Computed values

r2SCAN run on Ba₃HfTi₂O₉ [Cmm2] (remark: doubtful) finished: hole mass (harmonic mean over directions) = 1.278 m_e
PBEsol run on copper tungsten sulfide, two-dimensional crystal, in-plane uniaxial ε = +2%, ⊥ shortest lattice translation finished: ionization potential = 5.71 eV
PBEsol run on Si₇C₃Ge₄ [Imm2], under 10 GPa pressure finished: density of states within about 0.4 eV of the Fermi level = 0.136 states/eV per atom
r2SCAN run on W₃Re [Pm3̄n], under biaxial strain of -3% in the (001) plane finished: density of states within about 0.2 eV of the Fermi level = 0.755 states/eV per atom
PBE run on MgCd₂STe₂ [Imm2], under biaxial strain of +1% in the (100) plane (remark: without LO-TO splitting) finished: top optical phonon = 287 cm⁻¹
PBE+D3(BJ) run on aluminium thiophosphate [I222] finished: lowest optical phonon at the zone centre (negative if imaginary) = 79.40 cm⁻¹, mean electronic relative permittivity = 4.435, long-wavelength refractive index (mean over directions) = 2.106
PBEsol run on InGaSb2 [Cm], +2.4% biaxial strain in the (100) plane finished: energy relative to the unstrained cell = 10.40 meV/atom, mean in-plane stress, positive in tension = 2.187 GPa
LDA+SOC run on cubic perovskite SrNbO3 [Pm-3m] (remark: doubtful) finished: density of states within about 0.2 eV of the Fermi level = 0.248 states/eV per atom
PBEsol run on CaAl₂TiO₆ [P4/mmm] finished: density = 4.145 g/cm³, mean distance to the nearest neighbour = 1.948 Å, lattice constant a = 3.621 Å, lattice constant c = 7.270 Å, mean distance from the Ca site to its 12 nearest neighbours = 2.675 Å
PBE run on Fe2TiO5 [Cmc21], +3% uniaxial strain along [100], other dimensions held finished: net moment = 0.00 μB per atom
PET-MAD-S 1.6 (machine-learned potential) run on ordered Ge₀.₆₂₅Si₀.₃₇₅ [P3m1] (remark: without LO-TO splitting) finished: top optical phonon = 475 cm⁻¹
PBE run on mercuric telluride [P3₂21] finished: lattice constant a = 4.740 Å, lattice constant c = 10.41 Å, density = 8.073 g/cm³, mean distance to the nearest neighbour = 2.744 Å [lab value: HgTe (F-43m): density = 8.079 g/cm³ (single crystal, 290 K)]
r2SCAN run on Sr₂HfZrO₆ [Pmm2], under 6 GPa pressure (remark: doubtful) finished: hole mass (harmonic mean over directions) = 1.235 m_e
SevenNet-l3i5 (machine-learned potential) run on WO3 [Pm-3m], +1.6% uniaxial strain along [001], other dimensions held (remark: without LO-TO splitting) finished: top optical phonon = 583 cm⁻¹
SevenNet-l3i5 (machine-learned potential) run on Hf2SnSiO8 [I-4m2], +3% biaxial strain in the (001) plane finished: energy relative to the unstrained cell = 21.39 meV/atom, mean in-plane stress, positive in tension = 8.827 GPa
bond-order (force field) run on Cd₃SeTe₂ [P3m1], uniaxial strain ∥ [0001]: -3.6% finished: lowest optical phonon at the zone centre (negative if imaginary) = 38.58 cm⁻¹
rev-vdW-DF2 run on GaBN2 [P-6m2] finished: volume = 11.8 Å³ per atom
rVV10 run on SnMoSSe₃ [P3m1] finished: volume = 23.2 Å³ per atom
PBE run on BAs, sheet finished: electron affinity = 4.10 eV
PET-OMat-S (machine-learned potential) run on magnesium silicon nitride [R3m] (remark: without LO-TO splitting) finished: top optical phonon = 1019 cm⁻¹ [lab value: MgSiN2 (wurtzite-derived orthorhombic, Pna21): highest zone-centre phonon = 1026 cm⁻¹ (powder, Raman)]
MACE-MPA-0 (machine-learned potential) run on CaCNP [R3m] (remark: without LO-TO splitting) finished: top optical phonon = 1775 cm⁻¹
MACE-MPA-0 (machine-learned potential) run on hcp cadmium metal, under biaxial strain of +2% in the (0001) plane finished: lowest optical phonon at the zone centre (negative if imaginary) = 35.77 cm⁻¹
rev-vdW-DF2 run on WAsBr, two-dimensional crystal, in-plane εxx = εyy = +0.5% finished: theoretical band gap = 0.00 eV
PBE run on In4GaAl2P7 [R3m], -1.5% uniaxial strain along [11-20] finished: mean electron mass = 0.10 electron masses